Nb2SbO7F in Cmmm | DFT (PBEsol) | ΔE_f -2.4 eV atom⁻¹
triclinic GaB₄As₃PSb in P1, #1, P = 12 GPa | r2SCAN meta-GGA | volume per atom 14 Å^3/atom
monoclinic BaSbO₃ in C2/m, #12 | SevenNet-l3i5 (machine-learned potential) (remark: without LO-TO splitting) | maximum zone-center phonon frequency (no LO-TO splitting) 548 cm⁻¹; vs experiment: BaSbO3 (breathing-distorted cubic perovskite, Fm-3m): highest zone-centre phonon 672 cm⁻¹ (powder, Raman scattering)
hexagonal Sc₃Ir₂Hg₃ in P6̄2m, #189 | HSE06 hybrid DFT | bulk modulus B_0 112 GPa
monoclinic HfTi₂PdNi₃P₄ in Pm, #6, P = 2 GPa | HSE06 hybrid DFT | theoretical electronic band gap 0.0 eV
C16H10ZnN4O2 in P-1 | DFT-LDA (remark: doubtful) | directional harmonic mean hole mass ⟨1/m_h*⟩⁻¹ 2.767 m_0
cubic ScIr₂Hf in Fm3̄m, #225 | GW (G0W0 from PBE) | density of states N(E) averaged over approximately E_F ± 0.2 eV 0.734 states/eV per atom | mean Fermi speed 5.292 10⁵ m/s
orthorhombic GaGdO₃ in Cmcm, #63 | r2SCAN meta-GGA | theoretical electronic band gap 3.8 eV
hexagonal Y₂AsSb in P6̄m2, #187 | r2SCAN meta-GGA | volume per atom 28 Å^3/atom
Ba2Zn2GeSn in P-6m2, -1.5% uniaxial strain along [0001] | DFT (PBEsol) | theoretical electronic band gap 0.0 eV
orthorhombic MgAg₂GeSe₄ in Fmm2, #42 | PET-MAD-S 1.6 (machine-learned potential) | volume per atom 26 Å^3/atom
TiMnPt2 in P4/mmm | PET-OMat-S (machine-learned potential) | volume per atom 14 Å^3/atom
cubic Cr₆InP in Pm3̄, #200 | HSE06 hybrid DFT | theoretical electronic band gap 0.0 eV
trigonal W₂ReS₄Te₂ in P3m1, #156 | r2SCAN+D3(BJ) | density of states N(E) averaged over approximately E_F ± 0.2 eV 0.245 states/eV per atom
trigonal CoNiW₂P₄ in P3̄m1, #164, P = 1.5 GPa | r2SCAN meta-GGA | lattice parameter a 3.302 Å | unit cell dimension c 11.13 Å | crystallographic density D_x 9.622 g/cm^3 | mean distance to the closest neighbouring atom 2.312 Å | shortest Co–neighbor distance in the first coordination shell 2.243 Å | distance from cobalt to the furthest atom in its first coordination sphere 2.243 Å
orthorhombic Sc₈AsPS₄ in Amm2, #38 | MS-B86bl | theoretical electronic band gap 0.0 eV